- Sr3Cr2O8 (space group R-3m): PBE+D3 formation energy -2.57 eV per atom
- Heusler Ni2NbSn: r2SCAN+rVV10 formation energy -0.22 eV per atom
- ScAu2 (space group I4/mmm): LAK formation energy -0.78 eV per atom; vs experimental value: formation enthalpy = -250.2 kJ/mol (high-temperature direct synthesis calorimetry)
- D022 TiAl3: HSE06 formation energy -0.43 eV per atom; vs experimental value: formation enthalpy = -146.4 kJ/mol, or -0.3793 eV/atom (DO22, 298 K)